First-principles data

1. iron germanide Fe9Ge (No. 12), at 10 GPa: PBEsol mean density of states in a window of roughly ±0.2 eV centred on E_F 0.945 states/eV per atom, DOS spin polarization near E_F 4.64 %, largest atomic spin magnetic moment 2.249 μB
2. barium rhodium aluminum silicide BaRhAl4Si2 (No. 123): MS2 formation energy from the elements -0.50 eV per atom
3. palladium gallium selenide Pd5GaSe (No. 123): LDA mean density of states in a window of roughly ±0.2 eV centred on E_F 0.552 states/eV per atom
4. lanthanum tantalum germanide LaTa2Ge2 (No. 139): LDA mean density of states in a window of roughly ±0.2 eV centred on E_F 0.330 states/eV per atom
5. Mg-Cu-Ga compound MgCu2Ga (No. 123), +3.6% shear strain between [100] and [001]: HISS mean density of states in a window of roughly ±0.2 eV centred on E_F 0.220 states/eV per atom, average Fermi velocity 12.33 10⁵ m/s, ΔE vs. the undeformed cell 3.883 meV per atom, τ 2.480 GPa
6. Hf-Rh-Ag compound Hf4RhAg (No. 123): r2SCAN+SOC V/N 19.5 Å³ per atom
7. titanium selenide TiSe (No. 194), +1% uniaxial strain along [0001]: LDA V/N 16.6 Å³ per atom [observed: unstrained TiSe (P63/mmc): volume = 17.06 Å³/atom (diffraction)]
8. Ca4GeS5 (No. 79), on the lattice of Ca4GeSe5: HSE06 calculated direct band gap 3.681 eV